First-principles data

Hf2ZrNbN4 (Pmmm); PBEsol; V/N: 11.2 Å3/atom
V4CrW (P2/m); LDA; V/N: 12.8 Å3/atom
AgScGa (P63/mmc); r2SCAN+D3(BJ)-ATM; V/N: 18.1 Å3/atom
cubic WGe (P2_13), -4.5% [111] uniaxial strain; HSE06; V/N: 15.0 Å3/atom
ScAgS2 (P3m1); r2SCAN; V/N: 20.9 Å3/atom
Cu2ZnSiS2Te2 (Fmm2); LDA; V/N: 20.9 Å3/atom
Y2ScAlS6 (R3); HSE06; V/N: 21.7 Å3/atom
Sc2SbSe (P4/mmm); MS-B86bl; V/N: 23.3 Å3/atom
HRhS2 (Pmn21); r2SCAN+rVV10; V/N: 15.7 Å3/atom
orthorhombic Cu2IrAg (Pmmm); r2SCAN; V/N: 13.7 Å3/atom
tetragonal ZrPtPdZn (I-4m2); optB88-vdW; V/N: 16.5 Å3/atom
tetragonal FeCo3Ga4 (P4/mmm); r2SCAN (remark: doubtful); V/N: 12.0 Å3/atom
cotunnite hafnium dioxide (Pnma), -1.2% (001) biaxial strain; PBEsol; V/N: 9.7 Å3/atom; vs measured: unstrained HfO2 (P21/c): volume = 11.53 Å³/atom (diffraction)
Ti4LiAg (P4/mmm); AM05; V/N: 17.4 Å3/atom
tetragonal MgZn2S2Se (I-4m2); PBEsol; V/N: 21.4 Å3/atom
orthorhombic CN (Pnnm); PET-OMat-S (machine-learned potential); V/N: 6.3 Å3/atom